Crystal & Space group & Case & Theory & Remark & Result & observed \\
\hline
TaNbN2 & P-6m2 & - & LAK & - & average DOS within approximately ±0.4 eV of the Fermi level 0.054 states/eV per atom & - \\
Si2GeP3 & - & sheet & DFT-PBE & - & electron affinity 4.00 eV & - \\
Sn2Pt2S7Se & P3m1 & - & PBE+D3(BJ) & - & unit-cell parameter a 3.634 Å; c lattice constant 21.38 Å & - \\
ordered Si$_{0.5}$Ge$_{0.25}$Sn$_{0.25}$ & R3m, no. 160 & (11$\bar{2}$0) surface plane, 4.1 Å slab, dangling bonds saturated with H & DFT-PBEsol & - & electron affinity 3.06 eV & - \\
molybdenum(IV) sulfide & - & isolated sheet & HSE03 & - & calculated electronic band gap 1.99 eV & - \\
MgIn2S4 & I41/amd & Se substituting for S, 1 in 16 & DFT-PBEsol & - & unit-cell parameter a 7.627 Å; c lattice constant 10.77 Å; average of the 4 shortest interatomic distances from the doping site 2.663 Å; change in average atomic volume 0.912 % & - \\
Al2NP & P3m1 & - & SCAN & doubtful: it includes the strain energy of another functional's geometry & ΔE$_f$ -0.85 eV atom⁻¹ & - \\
CoFe$_2$Mn & Cmmm, no. 65 & - & MEAM (force field) & - & bulk modulus B 178 GPa & - \\
cadmium(II) telluride & - & (1 1 0) surface plane, slab thickness = 7.0 Å & PET-OMAD-S (machine-learned potential) & - & surface energy σ 0.28 J/m² & - \\
cadmium dichloride & R$\bar{3}$m, no. 166 & isolated sheet, thickness 1 layer & DFT-r2SCAN & - & ionization potential (IP) 8.36 eV & - \\
LiNbO3-type lithium metatantalate & - & - & HSE06@PBE & - & calculated electronic band gap 5.66 eV & band gap 4.71 eV (UV absorption edge) \\
Cd$_2$HgSTe$_2$ & P3m1, no. 156 & Bi$_{\mathrm{Te}}$ defect (next to 1 Cd and 3 Hg), 1 out of 8 & DFT (LDA) & doubtful: it includes the strain energy of another functional's geometry & substitutional energy 1.12 eV & - \\
TiZrHfSe$_6$ & P3m1, no. 156 & - & rev-vdW-DF2 & - & average DOS within approximately ±0.4 eV of the Fermi level 0.222 states/eV per atom & - \\
Ge$_2$BiGaTe$_5$ & P3m1, no. 156 & Br$_{\mathrm{Te}}$ defect (site 4 of 5), x_Br = 5% & rev-vdW-DF2 & - & average DOS within approximately ±0.4 eV of the Fermi level 0.374 states/eV per atom & - \\
Cu$_3$InO$_2$ & P2, no. 3 & (1 0 0) surface plane, slab thickness = 4.6 Å & PBE+U & doubtful: it includes the strain energy of another functional's geometry & surface energy σ 0.49 J/m² & - \\
bcc elemental iron & Im$\bar{3}$m, no. 229 & Pt$_{\mathrm{Fe}}$ defect, 1 out of 32 & DFT-r2SCAN & doubtful: it includes the strain energy of another functional's geometry & substitutional energy -1.30 eV & - \\